When intermetallic YScIr (Pnma, #62) is calculated with MACE-MPA-0 (machine-learned potential) (remark: doubtful: it relaxed to a cell whose proportions differ from the given one's by over 8%), the V/N is 22.2 Å³/atom.
We ran HSE06 on neutral P on the Pt site in BaPt2P2 (barium platinum phosphide) (I4/mmm, #139) (25-atom cell) and found that its D(E) averaged from about 0.4 eV below to about 0.4 eV above EF is 0.260 states/eV per atom.
When intermetallic TiCoSn(11-20) (P6_3/mmc, #194) (8.8 Å film) is calculated with r²SCAN, the average distance from each atom to its closest neighbor is 2.523 Å, the slab thickness d between the centres of the outermost atoms is 7.500 Å and the minimum atomic pair distance r_min is 2.431 Å.
When Ba2Pd4SbS7 (P1) (middle pair) is calculated with HSE06 (remark: doubtful: it includes the strain energy of another functional's geometry), the pairwise interaction energy ΔE_int (positive = repulsive) is -0.784 eV.
When Sn3Ge4Se2Te5 (Cm) is calculated with AM05 (remark: doubtful: it includes the strain energy of another functional's geometry), the formation enthalpy is -0.19 eV atom⁻¹.
When intermetallic MgCdTa2Cu8 (P-4m2, #115) is calculated with r²SCAN, the D(E) averaged from about 0.4 eV below to about 0.4 eV above EF is 0.625 states/eV per atom and the mixing enthalpy with respect to F-43m MgTaCu4 and F-43m CdTaCu4 is -3.700 meV per atom.
When Ti-site Y in alpha-TiAu (1 in 16) is calculated with r²SCAN, the D(E) averaged from about 0.4 eV below to about 0.4 eV above EF is 0.585 states/eV per atom.
When intermetallic CaMgLaAg (P4mm, #99) is calculated with LDA, the D(E) averaged from about 0.4 eV below to about 0.4 eV above EF is 0.846 states/eV per atom.
When a sheet of Te2Se (R3m) (2 layers) is calculated with rVV10, the direction-averaged hole mass mh (harmonic mean) is 0.756 mₑ.
When the (11-20) face of Ti2GaN (titanium gallium nitride) (R3m, #160) (4.4 Å film) is calculated with LDA, the electron work function is 3.74 eV.
We ran r2SCAN+SOC on a neutral Ir vacancy (site 2 of 3) in Y2Ir4GeSi3 (P-4m2, #115) (30-atom cell) and found that its D(E) averaged from about 0.4 eV below to about 0.4 eV above EF is 0.455 states/eV per atom.
When intermetallic Ag4CuAl3(110) (P2/m, #10) (9.8 Å film) is calculated with HSE06, the computed band-gap energy is 0.00 eV.
When an ultrathin sheet of ZrTi3Se8 (zirconium titanium selenide) (R-3m, #166) (1 layer) is calculated with rVV10, the formation enthalpy is -1.02 eV atom⁻¹.
When a neutral Ga vacancy (next to 3 As and 1 P) in Ga3Al4P6As (R3m, #160) (56-atom cell, from the pure elements) is calculated with SevenNet-0 (machine-learned potential), the formation enthalpy is 1.97 eV.
We ran DD-RSH-CAM on Mg substituting for W in Ba3W2O9 (R-3c) (1 in 4) and found that its computed gap between the highest occupied and lowest unoccupied levels is 2.346 eV, its net spin magnetic moment per cell is 4 Bohr magnetons and its largest on-site spin moment is 0.838 Bohr magnetons.
When a sheet of WMoSSe3 (Pm) (2 layers) is calculated with r2SCAN+D3(BJ), the electron effective mass m* is 0.45 mₑ.
When the (100) face of ZnTe (zinc telluride) (P4_2/mnm, #136) (18.5 Å film) is calculated with r²SCAN, the computed band-gap energy is 2.11 eV. As measured, bulk ZnTe (F-43m) has a band gap of 2.39 eV (2 K).
When a neutral Cd vacancy (site 2 of 4) in Cd4Zn2S3Te3 (P1) (24-atom cell, from the pure elements) is calculated with PET-OMAD-S (machine-learned potential), the formation enthalpy is 2.25 eV.
When ZnCd5SnO8 (zinc cadmium tin oxide) (Immm, #71) is calculated with r²SCAN, the direction-averaged hole mass mh (harmonic mean) is 0.792 mₑ.
We ran LDA on the (100) surface of MgCd2S2Se (Imm2) (4.1 Å film) (remark: doubtful: it includes the strain energy of another functional's geometry) and found that its surface formation energy is 0.46 J/m2.
We ran PBEsol on neutral interstitial Ag in intermetallic Sr2Pd3AgBi4 (P-4m2, #115) (30-atom cell, from the pure elements) and found that its formation enthalpy is 0.78 eV.
When a neutral C-on-B antisite (next to 2 B and 1 C) in LuB2C (Pbam) (32-atom cell, from the pure elements) is calculated with rev-vdW-DF2 (remark: doubtful: it includes the strain energy of another functional's geometry), the formation enthalpy is 1.20 eV.
When the (11-20) face of InGaAlAs3 (indium gallium aluminum arsenide) (P3m1, #156) (4.1 Å film) is calculated with r²SCAN, the surface formation energy is 0.54 J/m2.
We ran r²SCAN on Mn2Ge (manganese germanide) (I4/mmm, #139) and found that its D(E) averaged from about 0.2 eV below to about 0.2 eV above EF is 0.606 states/eV per atom, its spin polarization near EF is 2.45 % and its largest on-site spin moment is 3.040 Bohr magnetons.